ordered MoS0.5Se1.5 [P-3m1] by PBE+D3(BJ) -> a 3.244 Å, c-axis length 25.14 Å, density ρ 6.678 g/cm³, mean NN distance 2.486 Å, minimum first-shell distance around Mo 2.412 Å, largest Mo–ligand distance in the first coordination shell 2.529 Å
BaAl4 [I4/mmm], 2 GPa by DFT (PBEsol) -> a 4.468 Å, c-axis length 11.15 Å, density ρ 3.657 g/cm³, mean NN distance 2.807 Å, minimum first-shell distance around Al 2.630 Å, largest Al–ligand distance in the first coordination shell 2.676 Å [observed: BaAl4 (tetragonal, I4/mmm) at ambient pressure: a = 4.539, c = 11.17 Å; BaAl4 (I4/mmm) at ambient pressure: density 3.54 g/cm³ (X-ray density)]
RbScO2 [P63/mmc], under biaxial strain of -3% in the (0001) plane by DFT (PBE) -> a 3.187 Å, c-axis length 13.01 Å, density ρ 4.714 g/cm³, mean NN distance 2.318 Å, minimum first-shell distance around O 2.149 Å, largest O–ligand distance in the first coordination shell 2.149 Å [observed: unstrained RbScO2 (β, P63/mmc): a = 3.25, c = 12.79 Å (X-ray diffraction)]
Ge2Si3 [R3m], +2.4% biaxial strain in the (0001) plane by DFT (PBE) -> a 4.036 Å, c-axis length 47.87 Å, density ρ 3.386 g/cm³, mean NN distance 2.413 Å, minimum first-shell distance around Ge 2.422 Å, largest Ge–ligand distance in the first coordination shell 2.490 Å
CoAuC2Se2 [Pc], under biaxial strain of -0.5% in the (001) plane by DFT (PBE) -> a 5.397 Å, b-axis length 5.598 Å, c-axis length 5.425 Å, density ρ 8.873 g/cm³, mean NN distance 1.996 Å, minimum first-shell distance around C 1.945 Å
ordered Cd0.5Hg0.5Te [R3m], +1.5% [0001] uniaxial strain by DFT (PBEsol) -> a 4.573 Å, c-axis length 22.79 Å, density ρ 6.856 g/cm³, mean NN distance 2.814 Å, minimum first-shell distance around Cd 2.809 Å, largest Cd–ligand distance in the first coordination shell 2.820 Å
NbAs [I41md] by DFT (PBEsol) -> a 3.438 Å, c-axis length 11.59 Å, density ρ 8.133 g/cm³, mean NN distance 2.602 Å, minimum first-shell distance around As 2.602 Å, largest As–ligand distance in the first coordination shell 2.608 Å [observed: a = 3.452, c = 11.68 Å (diffraction), density 7.93 g/cm³ (tetragonal)]
La2RuAlO6 [I4/m] by DFT (PBE) -> a 5.489 Å, c-axis length 7.882 Å, density ρ 7.019 g/cm³, mean NN distance 2.037 Å, minimum first-shell distance around La 2.493 Å, largest La–ligand distance in the first coordination shell 2.745 Å
RhCo [P-6m2] by DFT (PBE) -> a 2.657 Å, c-axis length 4.195 Å, density ρ 10.48 g/cm³, mean NN distance 2.599 Å, d_min(Rh–any atom) 2.599 Å
Ba2GaTaO6 [P4/mmm] by DFT (PBE) -> a 4.054 Å, c-axis length 8.310 Å, density ρ 7.554 g/cm³, mean NN distance 2.159 Å
ordered Hf0.5Zr0.5O2 [P-4m2], 4 GPa by DFT (PBEsol) -> a 3.551 Å, c-axis length 5.107 Å, density ρ 8.606 g/cm³, mean NN distance 2.066 Å
ordered Cd0.5Hg0.5S0.5Te0.5 [P4/mmm], 1.5 GPa by DFT (PBEsol) -> a 4.019 Å, c-axis length 5.790 Å, density ρ 8.393 g/cm³, mean NN distance 2.842 Å, minimum first-shell distance around Hg 2.842 Å, largest Hg–ligand distance in the first coordination shell 2.895 Å